Au1 Pt3 (space group #221) / GGA-PBEsol / mass per unit volume 20.85 g/cm^3 / ⟨d$_{NN}$⟩ 2.803 angstrom / lattice constant a 3.964 angstrom / average distance from Pt to its 12 nearest neighbors 2.803 angstrom / average distance from Au to its 12 nearest neighbors 2.803 angstrom
Ga2 P1 Sb1 (space group #115) / GGA-PBEsol / mass per unit volume 5.041 g/cm^3 / ⟨d$_{NN}$⟩ 2.459 angstrom / average distance from Sb to its 4 nearest neighbors 2.593 angstrom / average distance from P to its 4 nearest neighbors 2.414 angstrom
Cs3 O2 Rb1 (space group #166) / GGA-PBEsol / mass per unit volume 4.298 g/cm^3 / ⟨d$_{NN}$⟩ 2.780 angstrom / lattice constant a 8.251 angstrom / lattice parameter c 20.30 angstrom / average distance from Cs to its 3 nearest neighbors 2.816 angstrom / average distance from Rb to its 3 nearest neighbors 2.731 angstrom
calcium hafnium sulfide (space group #62) / GGA-PBEsol / mass per unit volume 5.037 g/cm^3 / ⟨d$_{NN}$⟩ 2.554 angstrom / lattice constant a 8.222 angstrom / unit-cell edge length b 3.674 angstrom / lattice parameter c 13.74 angstrom / average distance from Hf to its 6 nearest neighbors 2.528 angstrom; vs measured: a = 6.98, b = 9.54, c = 6.52 Å (quoted experimental cell, on the paper's own axes)
Ge2 Si1 Sn1 (space group #8) / GGA-PBE / mass per unit volume 4.700 g/cm^3 / ⟨d$_{NN}$⟩ 2.483 angstrom / lattice constant a 13.86 angstrom / unit-cell edge length b 4.173 angstrom / lattice parameter c 7.242 angstrom / interaxial angle β in the conventional cell 99.94 °
Ga1 In3 S4 Se2 (space group #1) / GGA-PBE / mass per unit volume 5.031 g/cm^3 / ⟨d$_{NN}$⟩ 2.528 angstrom / lattice constant a 6.637 angstrom / unit-cell edge length b 6.667 angstrom / lattice parameter c 7.087 angstrom / average distance from S to its 4 nearest neighbors 2.654 angstrom
Ta5NbAs2P4 (space group Cm) / GGA-PBEsol / mass per unit volume 10.99 g/cm^3 / ⟨d$_{NN}$⟩ 2.523 angstrom / lattice constant a 11.86 angstrom / unit-cell edge length b 3.352 angstrom / lattice parameter c 10.07 angstrom / interaxial angle β in the conventional cell 106.3 °
Zn4TeS3 (space group P-43m) / GGA-PBE / mass per unit volume 4.513 g/cm^3 / ⟨d$_{NN}$⟩ 2.417 angstrom / lattice constant a 5.631 angstrom / average distance from Te to its 4 nearest neighbors 2.586 angstrom / average distance from S to its 4 nearest neighbors 2.393 angstrom
CuAu-type NiPt / GGA-PBE / mass per unit volume 15.72 g/cm^3 / ⟨d$_{NN}$⟩ 2.643 angstrom / average distance from Ni to its 12 nearest neighbors 2.668 angstrom / average distance from Pt to its 12 nearest neighbors 2.668 angstrom
Al6 As2 P1 Sb3 (space group #8) / GGA-PBEsol / mass per unit volume 3.834 g/cm^3 / ⟨d$_{NN}$⟩ 2.480 angstrom / lattice constant a 7.205 angstrom / unit-cell edge length b 12.48 angstrom / lattice parameter c 7.230 angstrom / interaxial angle β in the conventional cell 109.4 °
Ge4Se3S (space group R3m) / rVV10 / mass per unit volume 4.829 g/cm^3 / ⟨d$_{NN}$⟩ 2.611 angstrom / lattice constant a 7.946 angstrom / lattice parameter c 10.56 angstrom / average distance from S to its 3 nearest neighbors 2.548 angstrom / average distance from Se to its 3 nearest neighbors 2.703 angstrom
Ga9 In3 S9 Se2 Te1 (space group #157) / PBE+D3(BJ) / mass per unit volume 4.450 g/cm^3 / ⟨d$_{NN}$⟩ 2.435 angstrom / lattice constant a 6.459 angstrom / lattice parameter c 15.97 angstrom / average distance from Se to its 3 nearest neighbors 2.445 angstrom / average distance from Te to its 3 nearest neighbors 2.624 angstrom
Fe3 Ni2 Pt1 (space group #12) / GGA-PBE / mass per unit volume 10.81 g/cm^3 / ⟨d$_{NN}$⟩ 2.564 angstrom / lattice constant a 4.473 angstrom / unit-cell edge length b 7.754 angstrom / lattice parameter c 4.502 angstrom / interaxial angle β in the conventional cell 109.2 °
Br9 Cs3 Pb2 Sn1 (space group #164) / GGA-PBEsol / mass per unit volume 4.610 g/cm^3 / ⟨d$_{NN}$⟩ 3.144 angstrom / lattice constant a 8.246 angstrom / lattice parameter c 10.10 angstrom / average distance from Pb to its 6 nearest neighbors 2.935 angstrom / average distance from Sn to its 6 nearest neighbors 2.877 angstrom
Se4 Ta1 Te4 V1 (space group #3) / GGA-PBE / mass per unit volume 6.765 g/cm^3 / ⟨d$_{NN}$⟩ 2.703 angstrom / lattice constant a 6.239 angstrom / unit-cell edge length b 6.273 angstrom / lattice parameter c 6.637 angstrom / interaxial angle β in the conventional cell 90.29 °
Ge2 O8 Ti1 Zr1 (space group #82) / GGA-PBEsol / mass per unit volume 5.760 g/cm^3 / ⟨d$_{NN}$⟩ 1.829 angstrom / lattice constant a 4.784 angstrom / lattice parameter c 10.39 angstrom / average distance from Ge to its 4 nearest neighbors 1.783 angstrom
Ge4 Se3 Te1 (space group #160) / GGA-PBE / mass per unit volume 5.428 g/cm^3 / ⟨d$_{NN}$⟩ 2.685 angstrom / lattice constant a 8.092 angstrom / lattice parameter c 10.60 angstrom / average distance from Te to its 3 nearest neighbors 2.845 angstrom / average distance from Se to its 3 nearest neighbors 2.669 angstrom
HfZrTiSiO8 (space group I-4m2) / GGA-PBE / mass per unit volume 5.566 g/cm^3 / ⟨d$_{NN}$⟩ 1.794 angstrom / lattice constant a 6.744 angstrom / lattice parameter c 6.214 angstrom / average distance from Si to its 4 nearest neighbors 1.650 angstrom / average distance from Ti to its 4 nearest neighbors 1.801 angstrom
C6 Ge5 Si1 (space group #157) / GGA-PBEsol / mass per unit volume 5.352 g/cm^3 / ⟨d$_{NN}$⟩ 1.782 angstrom / lattice constant a 5.502 angstrom / lattice parameter c 5.483 angstrom / average distance from Ge to its 3 nearest neighbors 1.989 angstrom / average distance from Si to its 3 nearest neighbors 1.898 angstrom
cubic Laves phase SrPd$_{2}$ / r²SCAN / mass per unit volume 8.193 g/cm^3 / ⟨d$_{NN}$⟩ 2.942 angstrom / lattice constant a 7.868 angstrom / average distance from Pd to its 6 nearest neighbors 2.782 angstrom; vs measured: density = 8.474 g/cm³ (Cu2Mg type (C15)), a = 7.826 Å (C15 Cu2Mg type)
Ni8TiGeSi6 (space group R3) / r²SCAN / mass per unit volume 6.749 g/cm^3 / ⟨d$_{NN}$⟩ 2.341 angstrom / lattice constant a 6.249 angstrom / lattice parameter c 16.55 angstrom / average distance from Ge to its 7 nearest neighbors 2.397 angstrom / average distance from Ti to its 7 nearest neighbors 2.586 angstrom
Ge1 N4 O2 Si2 Ti1 (space group #1) / GGA-PBE / mass per unit volume 3.243 g/cm^3 / ⟨d$_{NN}$⟩ 1.726 angstrom / lattice constant a 5.122 angstrom / unit-cell edge length b 5.458 angstrom / lattice parameter c 5.462 angstrom / average distance from Ge to its 4 nearest neighbors 1.828 angstrom
Al1 B1 P2 (space group #26) / GGA-PBEsol / mass per unit volume 2.637 g/cm^3 / ⟨d$_{NN}$⟩ 2.079 angstrom / lattice constant a 3.456 angstrom / unit-cell edge length b 6.241 angstrom / lattice parameter c 5.824 angstrom / average distance from P to its 2 nearest neighbors 2.018 angstrom
AlIn3O6 (space group R3) / GGA-PBE / mass per unit volume 6.485 g/cm^3 / ⟨d$_{NN}$⟩ 2.017 angstrom / lattice constant a 5.392 angstrom / lattice parameter c 14.26 angstrom / average distance from In to its 6 nearest neighbors 2.219 angstrom
Cu3 S2 Se2 V1 (space group #35) / GGA-PBEsol / mass per unit volume 4.844 g/cm^3 / ⟨d$_{NN}$⟩ 2.259 angstrom / lattice constant a 7.519 angstrom / unit-cell edge length b 7.809 angstrom / lattice parameter c 5.414 angstrom / average distance from Se to its 4 nearest neighbors 2.381 angstrom
ScGe2NbO8 (space group I-4m2) / GGA-PBEsol / mass per unit volume 5.089 g/cm^3 / ⟨d$_{NN}$⟩ 1.802 angstrom / lattice constant a 6.572 angstrom / lattice parameter c 6.211 angstrom / average distance from Ge to its 4 nearest neighbors 1.750 angstrom
Au3 Ga1 In2 Sb2 (space group #25) / GGA-PBE / mass per unit volume 9.324 g/cm^3 / ⟨d$_{NN}$⟩ 2.722 angstrom / lattice constant a 4.866 angstrom / unit-cell edge length b 8.195 angstrom / lattice parameter c 5.063 angstrom / average distance from In to its 4 nearest neighbors 2.857 angstrom
Bi2 Fe2 O12 Pb2 Ti1 Zr1 (space group #5) / r²SCAN (remark: not the ground state) / mass per unit volume 7.683 g/cm^3 / ⟨d$_{NN}$⟩ 1.996 angstrom / lattice constant a 7.744 angstrom / unit-cell edge length b 9.218 angstrom / lattice parameter c 7.721 angstrom / interaxial angle β in the conventional cell 90.37 °
Ni3 Ru2 Si10 (space group #71) / r²SCAN / mass per unit volume 5.340 g/cm^3 / ⟨d$_{NN}$⟩ 2.336 angstrom / lattice constant a 3.797 angstrom / unit-cell edge length b 5.570 angstrom / lattice parameter c 19.38 angstrom / average distance from Ru to its 8 nearest neighbors 2.426 angstrom
C5 Ge3 Pb1 Si4 Sn3 (space group #6) / r²SCAN / mass per unit volume 5.706 g/cm^3 / ⟨d$_{NN}$⟩ 2.079 angstrom / lattice constant a 6.460 angstrom / unit-cell edge length b 3.505 angstrom / lattice parameter c 12.26 angstrom / interaxial angle β in the conventional cell 90.36 °
Li1 Na1 Nb2 O6 (space group #146) / GGA-PBEsol / mass per unit volume 4.352 g/cm^3 / ⟨d$_{NN}$⟩ 1.962 angstrom / lattice constant a 5.273 angstrom / lattice parameter c 14.82 angstrom / average distance from Na to its 6 nearest neighbors 2.358 angstrom / average distance from Li to its 6 nearest neighbors 2.239 angstrom
As3 Ga6 N2 P1 (space group #157) / GGA-PBE / mass per unit volume 5.183 g/cm^3 / ⟨d$_{NN}$⟩ 2.180 angstrom / lattice constant a 6.477 angstrom / lattice parameter c 6.191 angstrom / average distance from P to its 4 nearest neighbors 2.476 angstrom / average distance from N to its 4 nearest neighbors 2.084 angstrom